DFT results

[PBE] PbSe [Fm-3m], on the lattice of BaSe: theoretical E_g^dir = 0.751 eV [measured: unstrained PbSe (rocksalt, Fm-3m): smallest direct gap = 0.29 eV (300 K, direct)]
[GLLB-SC] Be2C (beryllium carbide) [Fm-3m], +1.6% (001) biaxial strain: theoretical E_g^dir = 5.113 eV
[GW (G0W0@LDA)] marcasite FeS2 [Pnnm], at 5 GPa: theoretical E_g^dir = 1.200 eV
[PBE] YGaN2 (yttrium gallium nitride) [P3m1], using the InGaN2 cell parameters: theoretical E_g^dir = 1.986 eV
[SCAN] Ca3SbCl3 [Pm-3m]: theoretical E_g^dir = 2.150 eV
[HSE06@PBE] zinc-blende BP [F-43m]: theoretical E_g^dir = 4.325 eV [measured: BP (F-43m): smallest direct gap = 4.25 eV (film, photo- and electroreflectance)]
[HSE06] ordered Ge0.25Si0.75 [Fmm2], -1% [100] uniaxial strain: theoretical E_g^dir = 1.101 eV
[HSEsol] BeTe (beryllium telluride) [F-43m], -1.6% (001) biaxial strain: theoretical E_g^dir = 4.381 eV [measured: unstrained BeTe (zinc blende, F-43m): smallest direct gap = 4.1 eV (300 K, optical reflection)]